First-principles data

GeBi2SeTe3, freestanding sheet / DFT-PBE / ΔEf: -0.2 eV per atom
ZrPtS2Se2, freestanding sheet, in-plane strain: -0.75%, biaxial / PET-OMat-S (machine-learned potential) / lowest optical phonon frequency at Γ (imaginary shown as negative): 62.09 cm-1
Si3C [R3m], external pressure of 10 GPa / DFT-PBE / electronic DOS in a window of about ±0.2 eV centered on the Fermi energy: 0.232 states/eV per atom / mean Fermi velocity ⟨vF⟩: 8.815 10⁵ m/s
NaTaN2 [R-3m], +1.5% biaxial strain parallel to (0001) / DFT (LDA) / mean atomic volume: 12 Å³ per atom
ordered Sn0.5Si0.5O2 [P21], +1% biaxial strain parallel to (010) / DFT-PBEsol / length of lattice vector a: 5.384 angstrom / cell length b: 4.227 angstrom / unit cell dimension c: 7.886 angstrom / density: 3.901 g/cm³ / mean nearest-neighbour distance: 1.746 angstrom / min. Sn–1NN distance: 1.937 angstrom
KAgN2O4 [Cm] / DFT-PBE / density: 2.601 g/cm³ / mean nearest-neighbour distance: 1.565 angstrom / length of lattice vector a: 8.644 angstrom / cell length b: 4.275 angstrom / unit cell dimension c: 8.311 angstrom / cell angle beta (conventional cell): 96.51 degrees
β-Sn3N4 / DFT-PBE / mean atomic volume: 17 Å³ per atom
W2MoSi6 [C2/m], -0.75% biaxial strain in the (001) plane / PET-MAD-S 1.6 (machine-learned potential) / mean atomic volume: 13 Å³ per atom
ordered Cd0.5Zn0.5S [P3m1] / HSE06@PBE / calculated smallest direct gap: 2.172 eV
Li5AuCl6 [C2/m] / PET-MAD-S 1.6 (machine-learned potential) / lowest optical phonon frequency at Γ (imaginary shown as negative): -111.5 cm-1
Hf3NbFe8 [P3m1], -1.6% axial strain in the [0001] direction / SevenNet-l3i5 (machine-learned potential) / E_strain: 2.108 meV per atom / uniaxial stress (tension positive): -3.020 GPa
cubic perovskite SrTiO3, +2% axial strain in the [001] direction / DFT (LDA) / CBM effective mass: 0.56 m₀; vs experiment: SrTiO3 (Pm-3m): electron mass = 1.8 mₑ (roughly, a density-of-states mass, at light doping, below 9 K, from the electronic specific heat, on Nb-doped single crystals)
layered α-LiAlO2, +1.5% biaxial strain parallel to (0001) / DFT-PBEsol / CBM effective mass: 0.50 m₀
CdSn2GeO4 [Cm] / HSE06@PBE / calculated smallest direct gap: 2.174 eV
diamond-cubic Ge [Fd-3m] / WC / shear modulus (VRH average): 45.29 GPa / isotropic Young's modulus in the Voigt–Reuss–Hill (VRH) scheme: 111.5 GPa / c11: 113.3 GPa / c44: 55.85 GPa / transverse sound velocity vt of the polycrystalline aggregate: 2.975 km s⁻¹ / Debye temperature from elastic constants: 342.2 K; vs experiment: shear modulus = 52 GPa (300 K, sqrt(C44(C11-C12)/2) from single-crystal constants), Young's modulus = 132 GPa, C11 = 129.2 GPa (single crystal, 273 K, high purity), C44 = 67 GPa (cubic, single crystal, 298 K, adiabatic), transverse speed of sound = 3.26 km/s, Debye temperature = 374 K (compiled low-temperature limit)
NiCoAl [F-43m] / EAM (force field) / K0: 118 GPa
DyCrB2 [Imma] / DFT-PBE / mean atomic volume: 13 Å³ per atom
WMo2VS8 [Imm2], -1.2% biaxial strain parallel to (010) / DFT (LDA) / mean atomic volume: 16 Å³ per atom
ordered Sn0.75Ge0.25O2 [P2] / revPBE / CBM effective mass: 0.18 m₀
ordered MoS0.5Se1.5 [P-6m2] / PBE+D3(BJ) / mean atomic volume: 19 Å³ per atom
NiPt [P-6m2] / DFT (r2SCAN) (remark: doubtful) / mean Fermi velocity ⟨vF⟩: 3.006 10⁵ m/s
RuAl [P-6m2] / DFT-PBE (remark: without LO-TO splitting) / highest Γ-point phonon frequency: 377 cm-1
wurtzite ZnSe [P63mc], +0.75% biaxial strain parallel to (0001) / DFT-PBEsol (remark: doubtful) / total (electronic + ionic) dielectric constant: 10; vs experiment: unstrained ZnSe (zincblende, F-43m): static permittivity = 9.2
ordered In0.5Sc0.5N [P4/mmm] / SCAN / ΔEf: -1.0 eV per atom
Sc2ZnPb [P4/mmm] / DFT-PBEsol / ΔEf: -0.4 eV per atom
paraelectric LiNbO3, -1.5% biaxial strain parallel to (0001) / DFT-PBEsol / E_strain: 4.755 meV per atom / average of the two in-plane principal stresses (tension taken as positive): -4.518 GPa
PtS2, sheet, +4.8% biaxial strain in its plane / HSE06@PBE / calculated smallest direct gap: 2.080 eV
RuO4 [C2/c], -1.5% biaxial strain in the (100) plane / rev-vdW-DF2 / mean atomic volume: 15 Å³ per atom
WPt3 [I4/mmm], -0.75% biaxial strain parallel to (001) / DFT (r2SCAN) (remark: without LO-TO splitting) / highest Γ-point phonon frequency: 190 cm-1
GaAlN2 [F-43m] / HSE06@PBE / calculated electronic band gap: 4.1 eV
Au2Ag3In5Sn2 [Cm] / DFT-PBEsol / length of lattice vector a: 10.30 angstrom / cell length b: 4.587 angstrom / unit cell dimension c: 11.63 angstrom / density: 9.729 g/cm³ / mean nearest-neighbour distance: 2.860 angstrom / cell angle beta (conventional cell): 108.1 degrees
w-BN [P63mc], -1.5% axial strain in the [0001] direction / DFT (LDA) / CBM effective mass: 0.40 m₀